Computed values

trigonal elemental selenium in P3_221, no. 154 by BLYP (remark: it relaxed far from the starting structure; of the electrons alone, at long wavelengths) → index of refraction 1.47, optical birefringence 0.723; vs lab value: refractive index 2.79 (trigonal, single crystal, at 1060 nm, least principal value), size of the birefringence 1.04 (trigonal)
B1 potassium bromide, geometry: r2SCAN-rVV10 by r2SCAN+rVV10 with independent particles and r2SCAN+rVV10's gap, at long wavelengths → index of refraction 1.64, optical birefringence 0.000; vs lab value: refractive index 1.54 (infrared window material)
yttrium aluminum garnet (Y3Al5O12), geometry: r2SCAN-rVV10 by r2SCAN (remark: of the electrons alone, at long wavelengths) → index of refraction 1.84, optical birefringence 0.000; vs lab value: refractive index 1.8 (at 2300 nm)
Na2W2O7 (disodium ditungstate) in Cmce, no. 64 by HSE06+D3 (remark: D3 may have made this false; of the electrons alone, at long wavelengths) → index of refraction 1.73, optical birefringence 0.164
rutile titanium(IV) oxide in P4_2/mnm, no. 136 by RPBE (remark: of the electrons alone, at long wavelengths) → index of refraction 2.79, optical birefringence 0.304; vs lab value: refractive index 2.58 (rutile, single crystal, at 633 nm), size of the birefringence 0.287 (rutile, visible)
columbite-type magnesium metaniobate by PBE0 (remark: of the electrons alone, at long wavelengths) → index of refraction 2.06, optical birefringence 0.166
cubic cadmium thioindate by RPBE (remark: of the electrons alone, at long wavelengths) → index of refraction 2.68, optical birefringence 0.000; vs lab value: refractive index 2.55
zinc-blende CuCl in F-43m by r2SCAN0 (remark: of the electrons alone, at long wavelengths) → index of refraction 1.88, optical birefringence 0.000; vs lab value: refractive index 1.93 (at 589 nm, 298 K)
NaBrO3 in P213 by PBE (remark: of the electrons alone, at long wavelengths) → index of refraction 1.64, optical birefringence 0.000; vs lab value: refractive index 1.617 (cubic, single crystal, at 579 nm)
CsCl-type CsI in Pm-3m by LDA (remark: of the electrons alone, at long wavelengths) → index of refraction 1.93, optical birefringence 0.000; vs lab value: refractive index 1.8 (298 K, unactivated)
α-niobium(IV) oxide, at the r2SCAN+D4 geometry by r2SCAN (remark: of the electrons alone, at long wavelengths) → index of refraction 3.13, optical birefringence 0.0423
rock-salt calcium monosulfide by r2SCANh (remark: of the electrons alone, at long wavelengths) → index of refraction 2.10, optical birefringence 0.000
CuSO4 in Pnma, on the r2SCAN structure by HSE06 (remark: on the structure from r²SCAN, of the electrons alone, at long wavelengths) → index of refraction 1.73, optical birefringence 0.0216; vs lab value: refractive index 1.733 (at 589 nm, 298 K)
NbSbO4 in Pna2_1, no. 33 by HSE06 (remark: of the electrons alone, at long wavelengths) → index of refraction 2.25, optical birefringence 0.0444; vs lab value: refractive index 2.3977 (stibiocolumbite, at 589 nm, least principal value, natural mineral, may contain Ta)
fluorite calcium difluoride, single point on the r2SCAN geometry by r2SCAN with independent particles and r2SCAN's gap, at 589 nm → index of refraction 1.51, optical birefringence 0.000; vs lab value: refractive index 1.41 (at 4000 nm); CaF2 (Fm-3m): size of the birefringence 0.0025 (evaporated film, from columnar microstructure, optic axis normal to film)
LiIO3 (lithium iodate) in P6_3, no. 173 by HSE06+D3 (remark: of the electrons alone, at long wavelengths) → index of refraction 1.85, optical birefringence 0.129; vs lab value: refractive index 1.86 (single crystal), size of the birefringence 0.1406 (α, single crystal, at 1060 nm)
α-dibismuth trimolybdenum dodecaoxide, geometry: r2SCAN-rVV10 by r2SCAN (remark: of the electrons alone, at long wavelengths) → index of refraction 2.29, optical birefringence 0.149
B1 potassium iodide by r2SCAN+D3 (remark: of the electrons alone, at long wavelengths) → index of refraction 1.67, optical birefringence 0.000; vs lab value: refractive index 1.677 (cubic, at 589 nm, 298 K)
orthorhombic lithium copper vanadate by PBE+U (remark: of the electrons alone, at long wavelengths) → index of refraction 2.56, optical birefringence 0.692
double perovskite Ca2InNbO6 by RPBE (remark: of the electrons alone, at long wavelengths) → index of refraction 2.19, optical birefringence 0.0292
monoclinic double perovskite Sr2InNbO6 by r2SCAN+D3 (remark: of the electrons alone, at long wavelengths) → index of refraction 2.08, optical birefringence 0.00937
galena (PbS) in Fm-3m by HSEsol (remark: of the electrons alone, at long wavelengths) → index of refraction 3.83, optical birefringence 0.000; vs lab value: refractive index 4.19 (at 6000 nm)
ceria (CeO2) in Fm-3m, on the r2SCAN structure by r2SCAN with independent particles and HSE06's gap, at long wavelengths → index of refraction 2.39, optical birefringence 0.000; vs lab value: refractive index 2.18 (at 550 nm)
Ruddlesden-Popper distrontium titanate in I4/mmm, no. 139 by B3LYP (remark: of the electrons alone, at long wavelengths) → index of refraction 2.06, optical birefringence 0.0373
wakefieldite (yttrium vanadate) by LDA (remark: of the electrons alone, at long wavelengths) → index of refraction 2.08, optical birefringence 0.208; vs lab value: refractive index 2.1 (tetragonal, single crystal, average index), size of the birefringence 0.2268 (single crystal, at 589 nm, positive uniaxial)
rock-salt sodium iodide, geometry: r2SCAN-rVV10 by PBEsol (remark: on the structure from r²SCAN+rVV10, of the electrons alone, at long wavelengths) → index of refraction 1.87, optical birefringence 0.000; vs lab value: refractive index 1.85 (emission peak 415 nm)
eskolaite (chromium sesquioxide) by PBE (remark: of the electrons alone, at long wavelengths) → index of refraction 3.14, optical birefringence 0.121; vs lab value: refractive index 2.551 (at 589 nm, 298 K)
BaY2ZnO5 in Pnma, no. 62 by PBE (remark: of the electrons alone, at long wavelengths) → index of refraction 2.13, optical birefringence 0.0238
seligmannite PbCuAsS3 by PBE0 (remark: of the electrons alone, at long wavelengths) → index of refraction 2.67, optical birefringence 0.135
CdCl2-type nickelous iodide in R-3m, no. 166, cell and atomic positions from r²SCAN+U+rVV10 by r2SCAN+U+rVV10 with independent particles and G0W0's gap, at 589 nm → index of refraction 2.66, optical birefringence 0.126
SrGa2O4 (strontium gallate) in P2_1/c, no. 14 by LDA (remark: of the electrons alone, at long wavelengths) → index of refraction 1.86, optical birefringence 0.0430
rock-salt lithium iodide, geometry: r2SCAN-rVV10 by r2SCAN+rVV10 with independent particles and G0W0's gap, at long wavelengths → index of refraction 1.93, optical birefringence 0.000; vs lab value: refractive index 1.955 (NaCl type, at 589 nm, 291 K)